First-principles data

According to r2SCAN+rVV10, harmonic, AgHg2GaTe4 (I-42m) has a softest optical mode frequency at the Γ point (r2SCAN, negative for an unstable mode) of 19 cm⁻¹, a maximum Γ-point phonon frequency ω_max (r²SCAN, no non-analytic term correction) of 198 cm⁻¹, a lowest r2SCAN phonon frequency at zone-boundary points q = G/2 (negative if imaginary) of 12 cm⁻¹, a r2SCAN imaginary soft-mode frequency (most negative value, 0 if none) of 0 cm⁻¹, a highest r2SCAN phonon frequency of 205 cm⁻¹ and an average phonon frequency ⟨ω⟩ calculated with r2SCAN of 100 cm⁻¹. According to r2SCAN, harmonic, Ti5Be2B8 (Amm2) (element: Ti) has a softest optical mode frequency at the Γ point (r2SCAN, negative for an unstable mode) of 254 cm⁻¹, a maximum Γ-point phonon frequency ω_max (r²SCAN, no non-analytic term correction) of 903 cm⁻¹, a lowest r2SCAN phonon frequency at zone-boundary points q = G/2 (negative if imaginary) of 153 cm⁻¹, a r2SCAN imaginary soft-mode frequency (most negative value, 0 if none) of 0 cm⁻¹, a highest r2SCAN phonon frequency of 907 cm⁻¹ and an average phonon frequency ⟨ω⟩ calculated with r2SCAN of 525 cm⁻¹. At the r2SCAN, harmonic level, Sr2C3 (I-43d) shows a softest optical mode frequency at the Γ point (r2SCAN, negative for an unstable mode) of -79 cm⁻¹, a maximum Γ-point phonon frequency ω_max (r²SCAN, no non-analytic term correction) of 1717 cm⁻¹, a lowest r2SCAN phonon frequency at zone-boundary points q = G/2 (negative if imaginary) of 8 cm⁻¹, a r2SCAN imaginary soft-mode frequency (most negative value, 0 if none) of -79 cm⁻¹ and a highest r2SCAN phonon frequency of 1717 cm⁻¹. According to r2SCAN, harmonic, YAuGa6 (P4/mmm) (element: Y) has a softest optical mode frequency at the Γ point (r2SCAN, negative for an unstable mode) of 17 cm⁻¹, a maximum Γ-point phonon frequency ω_max (r²SCAN, no non-analytic term correction) of 266 cm⁻¹, a lowest r2SCAN phonon frequency at zone-boundary points q = G/2 (negative if imaginary) of 25 cm⁻¹, a r2SCAN imaginary soft-mode frequency (most negative value, 0 if none) of 0 cm⁻¹, a highest r2SCAN phonon frequency of 275 cm⁻¹ and an average phonon frequency ⟨ω⟩ calculated with r2SCAN of 126 cm⁻¹. At the r2SCAN, harmonic level, Ga3O4 (C2/m) shows a softest optical mode frequency at the Γ point (r2SCAN, negative for an unstable mode) of 75 cm⁻¹, a maximum Γ-point phonon frequency ω_max (r²SCAN, no non-analytic term correction) of 783 cm⁻¹, a lowest r2SCAN phonon frequency at zone-boundary points q = G/2 (negative if imaginary) of 35 cm⁻¹, a r2SCAN imaginary soft-mode frequency (most negative value, 0 if none) of 0 cm⁻¹, a highest r2SCAN phonon frequency of 784 cm⁻¹ and an average phonon frequency ⟨ω⟩ calculated with r2SCAN of 378 cm⁻¹. According to r2SCAN, harmonic, K2AgAlAs2 (Ibam) has a softest optical mode frequency at the Γ point (r2SCAN, negative for an unstable mode) of 50 cm⁻¹, a maximum Γ-point phonon frequency ω_max (r²SCAN, no non-analytic term correction) of 344 cm⁻¹, a lowest r2SCAN phonon frequency at zone-boundary points q = G/2 (negative if imaginary) of 25 cm⁻¹, a r2SCAN imaginary soft-mode frequency (most negative value, 0 if none) of 0 cm⁻¹, a highest r2SCAN phonon frequency of 350 cm⁻¹ and an average phonon frequency ⟨ω⟩ calculated with r2SCAN of 141 cm⁻¹. At the r2SCAN+rVV10, harmonic level, AgInSe2 (R3m) (element: Ag) shows a softest optical mode frequency at the Γ point (r2SCAN, negative for an unstable mode) of 30 cm⁻¹, a maximum Γ-point phonon frequency ω_max (r²SCAN, no non-analytic term correction) of 218 cm⁻¹, a lowest r2SCAN phonon frequency at zone-boundary points q = G/2 (negative if imaginary) of 11 cm⁻¹, a r2SCAN imaginary soft-mode frequency (most negative value, 0 if none) of 0 cm⁻¹, a highest r2SCAN phonon frequency of 231 cm⁻¹ and an average phonon frequency ⟨ω⟩ calculated with r2SCAN of 111 cm⁻¹. Measurements on AgInSe2 (I-42d) find a highest zone-centre phonon of 219 cm⁻¹ (single crystal, polarised far-infrared reflectivity at room temperature). At the r2SCAN, harmonic level, Be2B2O5 (P21) shows a softest optical mode frequency at the Γ point (r2SCAN, negative for an unstable mode) of 258 cm⁻¹, a maximum Γ-point phonon frequency ω_max (r²SCAN, no non-analytic term correction) of 1197 cm⁻¹, a lowest r2SCAN phonon frequency at zone-boundary points q = G/2 (negative if imaginary) of 140 cm⁻¹, a r2SCAN imaginary soft-mode frequency (most negative value, 0 if none) of 0 cm⁻¹, a highest r2SCAN phonon frequency of 1300 cm⁻¹ and an average phonon frequency ⟨ω⟩ calculated with r2SCAN of 685 cm⁻¹. At the r2SCAN, harmonic level, SmNiO3 (R-3c) shows a softest optical mode frequency at the Γ point (r2SCAN, negative for an unstable mode) of -178 cm⁻¹, a maximum Γ-point phonon frequency ω_max (r²SCAN, no non-analytic term correction) of 609 cm⁻¹, a lowest r2SCAN phonon frequency at zone-boundary points q = G/2 (negative if imaginary) of 67 cm⁻¹, a r2SCAN imaginary soft-mode frequency (most negative value, 0 if none) of -178 cm⁻¹ and a highest r2SCAN phonon frequency of 618 cm⁻¹. At the r2SCAN, harmonic level, Ru3OsGa4Al4 (P4mm) shows a softest optical mode frequency at the Γ point (r2SCAN, negative for an unstable mode) of 80 cm⁻¹, a maximum Γ-point phonon frequency ω_max (r²SCAN, no non-analytic term correction) of 395 cm⁻¹, a lowest r2SCAN phonon frequency at zone-boundary points q = G/2 (negative if imaginary) of 41 cm⁻¹, a r2SCAN imaginary soft-mode frequency (most negative value, 0 if none) of 0 cm⁻¹, a highest r2SCAN phonon frequency of 395 cm⁻¹ and an average phonon frequency ⟨ω⟩ calculated with r2SCAN of 225 cm⁻¹. According to harmonic phonons (r2SCAN, with PBEsol+U's Born charges), Li2CuNi7TiO11 (P1) has a softest optical mode frequency at the Γ point (r2SCAN, negative for an unstable mode) of 134 cm⁻¹, a maximum Γ-point phonon frequency ω_max (r²SCAN, no non-analytic term correction) of 612 cm⁻¹, a lowest r2SCAN phonon frequency at zone-boundary points q = G/2 (negative if imaginary) of 59 cm⁻¹, a r2SCAN imaginary soft-mode frequency (most negative value, 0 if none) of 0 cm⁻¹, a highest r2SCAN phonon frequency of 648 cm⁻¹ and an average phonon frequency ⟨ω⟩ calculated with r2SCAN of 327 cm⁻¹. According to r2SCAN+rVV10, harmonic, BaCdSiS4 (Ama2) has a softest optical mode frequency at the Γ point (r2SCAN, negative for an unstable mode) of 20 cm⁻¹, a maximum Γ-point phonon frequency ω_max (r²SCAN, no non-analytic term correction) of 540 cm⁻¹, a lowest r2SCAN phonon frequency at zone-boundary points q = G/2 (negative if imaginary) of 10 cm⁻¹, a r2SCAN imaginary soft-mode frequency (most negative value, 0 if none) of 0 cm⁻¹, a highest r2SCAN phonon frequency of 566 cm⁻¹ and an average phonon frequency ⟨ω⟩ calculated with r2SCAN of 220 cm⁻¹. At the r2SCAN, harmonic level, B2 YRh shows a softest optical mode frequency at the Γ point (r2SCAN, negative for an unstable mode) of 144 cm⁻¹, a maximum Γ-point phonon frequency ω_max (r²SCAN, no non-analytic term correction) of 144 cm⁻¹, a lowest r2SCAN phonon frequency at zone-boundary points q = G/2 (negative if imaginary) of 87 cm⁻¹, a r2SCAN imaginary soft-mode frequency (most negative value, 0 if none) of 0 cm⁻¹, a highest r2SCAN phonon frequency of 214 cm⁻¹ and an average phonon frequency ⟨ω⟩ calculated with r2SCAN of 128 cm⁻¹. At the r2SCAN, harmonic level, Ti2Pt15Sn3 (R-3m) shows a softest optical mode frequency at the Γ point (r2SCAN, negative for an unstable mode) of 30 cm⁻¹, a maximum Γ-point phonon frequency ω_max (r²SCAN, no non-analytic term correction) of 226 cm⁻¹, a lowest r2SCAN phonon frequency at zone-boundary points q = G/2 (negative if imaginary) of 25 cm⁻¹, a r2SCAN imaginary soft-mode frequency (most negative value, 0 if none) of 0 cm⁻¹, a highest r2SCAN phonon frequency of 226 cm⁻¹ and an average phonon frequency ⟨ω⟩ calculated with r2SCAN of 119 cm⁻¹. At the r2SCAN, harmonic level, Ti3O3N2 (Cmcm) shows a softest optical mode frequency at the Γ point (r2SCAN, negative for an unstable mode) of 128 cm⁻¹, a maximum Γ-point phonon frequency ω_max (r²SCAN, no non-analytic term correction) of 742 cm⁻¹, a lowest r2SCAN frequency of phonon modes that double the primitive cell (negative if imaginary) of 76 cm⁻¹, a r2SCAN imaginary soft-mode frequency (most negative value, 0 if none) of 0 cm⁻¹, a highest r2SCAN phonon frequency of 839 cm⁻¹ and an average phonon frequency ⟨ω⟩ calculated with r2SCAN of 408 cm⁻¹. According to r2SCAN, harmonic, LuOSe (C2/m) (element: Se) has a softest optical mode frequency at the Γ point (r2SCAN, negative for an unstable mode) of 85 cm⁻¹, a maximum Γ-point phonon frequency ω_max (r²SCAN, no non-analytic term correction) of 482 cm⁻¹, a lowest r2SCAN phonon frequency at zone-boundary points q = G/2 (negative if imaginary) of 36 cm⁻¹, a r2SCAN imaginary soft-mode frequency (most negative value, 0 if none) of 0 cm⁻¹, a highest r2SCAN phonon frequency of 559 cm⁻¹ and an average phonon frequency ⟨ω⟩ calculated with r2SCAN of 228 cm⁻¹. At the r2SCAN+rVV10, harmonic level, MoO2F (P3121) shows a softest optical mode frequency at the Γ point (r2SCAN, negative for an unstable mode) of 132 cm⁻¹, a maximum Γ-point phonon frequency ω_max (r²SCAN, no non-analytic term correction) of 827 cm⁻¹, a lowest r2SCAN phonon frequency at zone-boundary points q = G/2 (negative if imaginary) of 32 cm⁻¹, a r2SCAN imaginary soft-mode frequency (most negative value, 0 if none) of 0 cm⁻¹, a highest r2SCAN phonon frequency of 912 cm⁻¹ and an average phonon frequency ⟨ω⟩ calculated with r2SCAN of 367 cm⁻¹. According to r2SCAN+rVV10, harmonic, Rb4O (Cmmm) has a softest optical mode frequency at the Γ point (r2SCAN, negative for an unstable mode) of 8 cm⁻¹, a maximum Γ-point phonon frequency ω_max (r²SCAN, no non-analytic term correction) of 250 cm⁻¹, a lowest r2SCAN phonon frequency at zone-boundary points q = G/2 (negative if imaginary) of 5 cm⁻¹, a r2SCAN imaginary soft-mode frequency (most negative value, 0 if none) of 0 cm⁻¹, a highest r2SCAN phonon frequency of 250 cm⁻¹ and an average phonon frequency ⟨ω⟩ calculated with r2SCAN of 88 cm⁻¹. At the r2SCAN, harmonic level, YSnSi (Cmcm) (element: Sn) shows a softest optical mode frequency at the Γ point (r2SCAN, negative for an unstable mode) of 57 cm⁻¹, a maximum Γ-point phonon frequency ω_max (r²SCAN, no non-analytic term correction) of 363 cm⁻¹, a lowest r2SCAN phonon frequency at zone-boundary points q = G/2 (negative if imaginary) of 41 cm⁻¹, a r2SCAN imaginary soft-mode frequency (most negative value, 0 if none) of 0 cm⁻¹, a highest r2SCAN phonon frequency of 363 cm⁻¹ and an average phonon frequency ⟨ω⟩ calculated with r2SCAN of 165 cm⁻¹. According to r2SCAN, harmonic, ReRu2GaGe4 (P-4n2) has a softest optical mode frequency at the Γ point (r2SCAN, negative for an unstable mode) of 16 cm⁻¹, a maximum Γ-point phonon frequency ω_max (r²SCAN, no non-analytic term correction) of 325 cm⁻¹, a lowest r2SCAN phonon frequency at zone-boundary points q = G/2 (negative if imaginary) of 32 cm⁻¹, a r2SCAN imaginary soft-mode frequency (most negative value, 0 if none) of 0 cm⁻¹, a highest r2SCAN phonon frequency of 335 cm⁻¹ and an average phonon frequency ⟨ω⟩ calculated with r2SCAN of 185 cm⁻¹. At the r2SCAN, harmonic level, WMoTc2 (Fm-3m) shows a softest optical mode frequency at the Γ point (r2SCAN, negative for an unstable mode) of -32 cm⁻¹, a maximum Γ-point phonon frequency ω_max (r²SCAN, no non-analytic term correction) of 194 cm⁻¹, a lowest r2SCAN phonon frequency at zone-boundary points q = G/2 (negative if imaginary) of 32 cm⁻¹, a r2SCAN imaginary soft-mode frequency (most negative value, 0 if none) of -32 cm⁻¹ and a highest r2SCAN phonon frequency of 236 cm⁻¹. At the harmonic phonons (r2SCAN, with PBEsol+U's Born charges) level, perovskite CaMnO3 (Pnma) shows a softest optical mode frequency at the Γ point (r2SCAN, negative for an unstable mode) of 151 cm⁻¹, a maximum Γ-point phonon frequency ω_max (r²SCAN, no non-analytic term correction) of 778 cm⁻¹, a lowest r2SCAN phonon frequency at zone-boundary points q = G/2 (negative if imaginary) of 106 cm⁻¹, a r2SCAN imaginary soft-mode frequency (most negative value, 0 if none) of 0 cm⁻¹, a highest r2SCAN phonon frequency of 781 cm⁻¹ and an average phonon frequency ⟨ω⟩ calculated with r2SCAN of 366 cm⁻¹. At the r2SCAN, harmonic level, CaZn (Pm-3m) shows a softest optical mode frequency at the Γ point (r2SCAN, negative for an unstable mode) of 164 cm⁻¹, a maximum Γ-point phonon frequency ω_max (r²SCAN, no non-analytic term correction) of 164 cm⁻¹, a lowest r2SCAN phonon frequency at zone-boundary points q = G/2 (negative if imaginary) of 47 cm⁻¹, a r2SCAN imaginary soft-mode frequency (most negative value, 0 if none) of 0 cm⁻¹, a highest r2SCAN phonon frequency of 198 cm⁻¹ and an average phonon frequency ⟨ω⟩ calculated with r2SCAN of 122 cm⁻¹. At the r2SCAN+rVV10, harmonic level, La2SbTe (R-3m) shows a softest optical mode frequency at the Γ point (r2SCAN, negative for an unstable mode) of 98 cm⁻¹, a maximum Γ-point phonon frequency ω_max (r²SCAN, no non-analytic term correction) of 150 cm⁻¹, a lowest r2SCAN phonon frequency at zone-boundary points q = G/2 (negative if imaginary) of 55 cm⁻¹, a r2SCAN imaginary soft-mode frequency (most negative value, 0 if none) of 0 cm⁻¹, a highest r2SCAN phonon frequency of 150 cm⁻¹ and an average phonon frequency ⟨ω⟩ calculated with r2SCAN of 105 cm⁻¹.